First-principles data

| formula | space group | case | functional | remark | result | measured |
|---|---|---|---|---|---|---|
| C₆H₁₆CoN₁₀O₈ | P-1 | (001)-plane biaxial strain: +3.6%, cell clamped out of plane | optPBE-vdW | - | largest spin moment on one atom 2.647 μB | - |
| Zn₃FeZr₂ | P6₃/mmc | - | LDA | doubtful | largest spin moment on one atom 1.250 μB | - |
| TaCr₂MgO₆ | R3 | fixed MgV₂TaO₆ cell | HSE | - | largest spin moment on one atom 3.473 μB | - |
| LaTi7O12 | Im-3 | on the lattice of LaMn7O12 | HSE | - | largest spin moment on one atom 1.319 μB | - |
| Hf₂MnIn₂S₆ | C2/m | - | GGA-PBEsol | - | largest spin moment on one atom 4.129 μB | - |
| RuTiZrCa₃O₉ | Amm2 | - | HISS | - | largest spin moment on one atom 1.367 μB | - |
| FeCs₂BrF₆ | I4/mmm | - | r²SCAN | - | largest spin moment on one atom 4.218 μB | - |
| NiCuRb₂Cl₆ | P-3m1 | under biaxial strain of -1% in the (0001) plane | r²SCAN | - | largest spin moment on one atom 1.576 μB; energy relative to the unstrained cell 0.895 meV/atom; mean in-plane stress, positive in tension -0.519 GPa | - |
| Ba2GdNbO6 | Fm-3m | - | r2SCAN+SOC | - | largest spin moment on one atom 6.714 μB; largest orbital moment on one atom, in size 0.004 μB | - |
| ErRbS₂ | R-3m | ε_[1-100] = +1%, uniaxial | GGA-PBEsol | - | largest spin moment on one atom 2.752 μB; energy relative to the unstrained cell -30.82 meV/atom; uniaxial stress, positive in tension 0.704 GPa | - |
| Mn2V2O7 | C2/c | - | r²SCAN | - | largest spin moment on one atom 4.105 μB | Mn2V2O7 (alpha, triclinic, P-1): ordered moment = 5.19 μB (single crystal, for Mn, 4 K, single-crystal neutron diffraction refinement) |
| TaSn₂FeO₈ | Immm | - | r²SCAN | not the ground state | largest spin moment on one atom 4.071 μB | - |
| Ba2CrNbO6 | Fm-3m | - | TASK | not the ground state | largest spin moment on one atom 2.954 μB | - |
| Mn₄MgSe₂Te₃ | I-4m2 | AFM, alternating (110) planes | GGA-PBEsol | - | largest spin moment on one atom 4.036 μB; energy relative to the ferromagnetic start -234.0 meV per Mn atom | - |
| thallium cobalt trichloride | P6₃/mmc | uudd state | AM05 | - | largest spin moment on one atom 2.367 μB; energy relative to the parallel start 32.20 meV per Co atom | - |
| MnMgRb₂F₆ | Fm-3m | FM spin arrangement | HSE | - | largest spin moment on one atom 4.647 μB | - |
| Ru6CoNi3 | P4mm | -3.6% biaxial strain in the (001) plane | SOGGA | doubtful | largest spin moment on one atom 0.713 μB | - |
| NdSBr | P4/nmm | - | revM06 | - | largest spin moment on one atom 3.206 μB | - |
| layered lithium chromium oxide | R-3m | ε_[0001] = +1.6%, uniaxial | GGA-PBEsol | not the ground state | largest spin moment on one atom 2.806 μB; energy relative to the unstrained cell 1.133 meV/atom; uniaxial stress, positive in tension 3.034 GPa | unstrained LiCrO2 (R-3m): ordered moment = 2.68 μB (for Cr, neutron diffraction) |
| HfV2Te4 | C2/m | - | HSE | not the ground state | largest spin moment on one atom 2.516 μB | - |
| RuSrTeO₆ | P-31c | - | N12 | - | largest spin moment on one atom 1.414 μB; energy relative to the P312 order 0.004 meV/atom | - |
| copper metavanadate | P-1 | ε_[001] = -2%, uniaxial | HSE | - | largest spin moment on one atom 0.767 μB | CuV2O6 (P-1): ordered moment = 0.72 μB (for Cu, assuming one of two possible magnetic structures, extrapolated to 0 K, by neutron diffraction, on a powder) |
| Cr₅Fe₂Li₅O₁₂ | C2 | - | r²SCAN | - | largest spin moment on one atom 3.620 μB | - |
| sodium nickel oxide | P2/c | fixed NaMnO₂ cell | GGA-PBEsol | - | largest spin moment on one atom 0.260 μB | unstrained NaNiO2 (monoclinic Jahn-Teller distorted layered structure, C2/m): ordered moment = 1 μB (powder, for Ni, neutron diffraction) |
| RuCo3GeSi3 | R3 | -2% biaxial strain in the (0001) plane | AM05 | doubtful: the smearing may have much effect on the result | largest spin moment on one atom 0.000 μB | - |
| WUB₄ | Cmmm | - | AM05+SOC | doubtful | largest spin moment on one atom 0.075 μB | - |
| PuRb₂O₂Cl₄ | C2/m | - | optB88-vdW+U+SOC | - | largest spin moment on one atom 1.793 μB; largest orbital moment on one atom, in size 2.262 μB | - |
| plutonium oxyfluoride | P4/nmm | - | r²SCAN | - | largest spin moment on one atom 4.404 μB | - |
| NaMoGa2F6 | Fm-3m | - | sX-LDA | - | largest spin moment on one atom 2.672 μB | - |
| Co₂SrO₃ | Cmmm | under +1.12% shear between [001] and [010] | r²SCAN | doubtful | largest spin moment on one atom 1.239 μB | - |
| AlRuMnTi | F-43m | parallel spin alignment | mBEEF | - | largest spin moment on one atom 2.769 μB | - |
| CrAsS4 | C2/m | started as C2 | PBEsol+SOC | - | largest spin moment on one atom 2.766 μB; largest orbital moment on one atom, in size 0.021 μB | - |